Relaxed structures from a DFT study of GaP (F-43m) with Sn on 1.56% of the Ga sites (3.9×10²⁰ cm⁻³); periodic array of neutral dopants, at the undoped r2SCAN lattice

They can include metastable forms, forms that only their symmetry keeps from distorting, and reference structures, such as a clean host or a free molecule. Many lattices were held, and may come from another functional.

A doped cell (63 Ga, 64 P and 1 Sn atoms), relaxed in r2SCAN on the undoped crystal's lattice:
128
Lattice="0 10.904 10.904 10.904 0 10.904 10.904 10.904 0" pbc="T T T"
Sn 0 0 0
P 1.447 1.447 1.447
P 4.1 4.1 1.37
P 6.804 6.804 1.37
P 9.457 9.457 1.447
P 4.1 1.37 4.1
P 1.37 4.1 4.1
P 6.815 4.089 4.089
P 4.089 6.815 4.089
P 9.534 6.804 4.1
P 6.804 9.534 4.1
P 12.268 9.54 4.095
P 9.54 12.268 4.095
Ga 5.452 5.452 5.452
Ga 8.179 8.179 5.458
Ga 10.904 10.904 5.459
Ga 13.628 13.628 5.458
P 6.804 1.37 6.804
P 4.089 4.089 6.815
P 9.534 4.1 6.804
P 1.37 6.804 6.804
P 6.815 6.815 6.815
P 12.268 6.815 6.815
P 4.1 9.534 6.804
P 9.542 9.542 6.818
P 14.993 9.54 6.815
P 6.815 12.268 6.815
P 12.266 12.266 6.818
P 9.54 14.993 6.815
Ga 8.179 5.458 8.179
Ga 5.458 8.179 8.179
Ga 10.906 8.179 8.179
Ga 8.179 10.906 8.179
Ga 13.629 10.902 8.179
Ga 10.902 13.629 8.179
Ga 16.349 13.628 8.179
Ga 13.628 16.349 8.179
P 9.457 1.447 9.457
P 6.804 4.1 9.534
P 12.268 4.095 9.54
P 4.1 6.804 9.534
P 9.542 6.818 9.542
P 14.993 6.815 9.54
P 1.447 9.457 9.457
P 6.818 9.542 9.542
P 12.267 9.541 9.541
P 17.713 9.54 9.54
P 4.095 12.268 9.54
P 9.541 12.267 9.541
P 14.99 12.266 9.542
P 6.815 14.993 9.54
P 12.266 14.99 9.542
P 9.54 17.713 9.54
Ga 10.904 5.459 10.904
Ga 8.179 8.179 10.906
Ga 13.629 8.179 10.902
Ga 5.459 10.904 10.904
Ga 10.904 10.904 10.904
Ga 16.349 10.904 10.904
Ga 8.179 13.629 10.902
Ga 13.629 13.629 10.906
Ga 19.046 13.666 10.922
Ga 10.904 16.349 10.904
Ga 16.356 16.356 10.908
Ga 13.666 19.046 10.922
P 9.54 4.095 12.268
P 6.815 6.815 12.268
P 12.266 6.818 12.266
P 4.095 9.54 12.268
P 9.541 9.541 12.267
P 14.99 9.542 12.266
P 6.818 12.266 12.266
P 12.267 12.267 12.267
P 17.713 12.268 12.268
P 9.542 14.99 12.266
P 14.993 14.993 12.268
P 12.268 17.713 12.268
Ga 13.628 5.458 13.628
Ga 10.902 8.179 13.629
Ga 16.349 8.179 13.628
Ga 8.179 10.902 13.629
Ga 13.629 10.906 13.629
Ga 5.458 13.628 13.628
Ga 10.906 13.629 13.629
Ga 16.351 13.634 13.634
Ga 8.179 16.349 13.628
Ga 13.634 16.351 13.634
Ga 19.078 16.361 13.634
Ga 16.361 19.078 13.634
Ga 19.046 10.922 13.666
Ga 21.79 13.666 13.666
Ga 10.922 19.046 13.666
Ga 13.666 21.79 13.666
P 9.54 6.815 14.993
P 6.815 9.54 14.993
P 12.266 9.542 14.99
P 9.542 12.266 14.99
P 14.993 12.268 14.993
P 12.268 14.993 14.993
P 17.719 14.993 14.993
P 14.993 17.719 14.993
Ga 13.628 8.179 16.349
Ga 10.904 10.904 16.349
Ga 8.179 13.628 16.349
Ga 16.356 10.908 16.356
Ga 13.634 13.634 16.351
Ga 19.078 13.634 16.361
Ga 10.908 16.356 16.356
Ga 16.356 16.356 16.356
Ga 21.803 16.356 16.356
Ga 13.634 19.078 16.361
Ga 19.078 19.078 16.351
Ga 16.356 21.803 16.356
P 9.54 9.54 17.713
P 12.268 12.268 17.713
P 14.993 14.993 17.719
P 17.719 17.719 17.719
Ga 13.666 10.922 19.046
Ga 10.922 13.666 19.046
Ga 21.79 19.046 19.046
Ga 19.046 21.79 19.046
Ga 16.361 13.634 19.078
Ga 13.634 16.361 19.078
Ga 19.078 16.351 19.078
Ga 16.351 19.078 19.078
Ga 13.666 13.666 21.79
Ga 16.356 16.356 21.803
Ga 19.046 19.046 21.79
